DFT results

- chalcopyrite AgInSe2 in I-42d, tetragonal: r2SCAN (remark: without LO-TO splitting) highest zone-center phonon frequency 207 cm-1; vs experimental value: highest zone-centre phonon 219 cm⁻¹ (single crystal, polarised far-infrared reflectivity at room temperature)
- GeIn2Te4, sheet: PBE work function 5.18 eV
- Cu4Cd4AsP3 in P-43m: PBEsol density of states within about 0.4 eV of the Fermi level 0.106 states/eV per atom
- Zn5S3SeTe in Imm2, orthorhombic, -1.5% (001) biaxial strain, out-of-plane dimension fixed: PET-OMAD-S (machine-learned potential) energy relative to the unstrained cell 4.623 meV/atom, mean in-plane stress, positive in tension -2.385 GPa
- HgPbO3 in R32, rhombohedral, (0001) in-plane biaxial strain of +1%: LAK (remark: doubtful) density of states within about 0.2 eV of the Fermi level 0.081 states/eV per atom
- FePtNi6 in Cmcm, orthorhombic, (010) in-plane biaxial strain of -0.75%: PET-OMat-S (machine-learned potential) volume 11.5 Å³/atom
- Ge2SSe in Pmn21, orthorhombic, -1.5% [100] uniaxial strain, lateral dimensions fixed: rev-vdW-DF2 mean distance to the nearest neighbour 2.506 Å, shortest distance from S to its first shell of neighbours 2.444 Å, longest distance from S to its first shell of neighbours 2.482 Å
- Sb2SeTe2, 2D sheet: r2SCAN electron affinity 4.18 eV
- NaLiAg2In4S8 in C2, +3% biaxial strain in the (001) plane: CHGNet 0.3.0+D3(BJ) (machine-learned potential) energy relative to the unstrained cell 1.779 meV/atom, mean in-plane stress, positive in tension 0.431 GPa
- Ca3AsPO8 in R3m, rhombohedral: PBE (remark: doubtful) hole mass (harmonic mean over directions) 2.857 m_e
- La in Im-3m, cubic, 1 GPa: PBE volume 37.9 Å³/atom; vs experimental value: La (Fm-3m) at ambient pressure: volume 37.03 Å³/atom (diffraction)
- IrCoTiSi6 in P3m1, trigonal, 4.5 GPa: PBEsol density of states within about 0.2 eV of the Fermi level 0.381 states/eV per atom
- tetragonal ZrOS, +1.5% (001) biaxial strain, out-of-plane dimension fixed: PBE calculated band gap 0.92 eV
- HfGeTiSiO8 in I-4m2, tetragonal, 20 GPa: HSE06 calculated band gap 3.65 eV
- In2SeS, sheet, +1% uniaxial strain in its plane, at right angles to a shortest lattice vector: PBEsol (remark: doubtful) hole mass (harmonic mean over directions) 3.124 m_e
- GaBNP in P3m1, trigonal, 2 GPa: rev-vdW-DF2 density of states within about 0.2 eV of the Fermi level 0.151 states/eV per atom, mean Fermi velocity 12.07 10⁵ m/s